Calculated properties

With r2SCAN, we obtain for a sheet of MgBrI (space group P3m1) (1 layer) an ionisation energy of 6.46 eV.

Calculations on Mg4SiGe(101) surface (space group P4/mmm, no. 123) (t_film = 14.5 Å) with HSE03 yield an ionisation energy of 3.36 eV.

With LDA, we obtain for tetragonal zirconium oxysulfide(100) surface (t_film = 3.6 Å) an ionisation energy of 6.71 eV.

Calculations on the (100) surface of In2O3 (space group C2/m) (12.9 Å film) with PBE yield an ionisation energy of 6.49 eV. As measured, In2O3 (Ia-3) has an ionisation energy of 8.15 eV.

With LDA, we obtain for the (010) surface of Mg4ZnO5 (space group Immm) (8.4 Å film) an ionisation energy of 5.14 eV.

Calculations on a 2D sheet of antimony selenide (space group Pnma, no. 62) (2 layers thick) with LDA yield an ionisation energy of 5.11 eV. When Sb2Se3 (orthorhombic, Pbnm setting, Pnma) is measured, the ionisation energy is 5.13 eV ((100) face, XPS valence band edge and secondary electron cut-off).

Calculations on zincblende indium phosphide(110) surface (t_film = 10.5 Å) with LDA yield an ionisation energy of 5.45 eV. In experiments on the (110) surface of InP (F-43m), the ionisation energy is 5.77 eV (single crystal, (110) face, 1x1 surface).

Calculations on the (110) surface of zinc-blende GaSb (space group F-43m) (10.8 Å film) with HSE06 yield an ionisation energy of 4.87 eV. Measurements on it find an ionisation energy of 4.76 eV (single crystal, (110) face, photoelectric threshold).

Calculations on orthorhombic magnesium germanium nitride(010) surface (t_film = 10.0 Å) with PBE yield an ionisation energy of 5.46 eV.

With r2SCAN, we obtain for zirconium titanate(100) surface (space group I-4m2, no. 119) (t_film = 7.8 Å) an ionisation energy of 7.11 eV.

Calculations on Na2BiSbO4(100) surface (space group C2, no. 5) (t_film = 8.8 Å) with PBE+D3 yield an ionisation energy of 5.53 eV.

Calculations on a sheet of orthorhombic GeS (space group Pnma) (3 layers) with PBE0@PBE yield an ionisation energy of 5.58 eV. As measured, GeS (orthorhombic layered, Pnma) has an ionisation energy of 5.74 eV (XPS).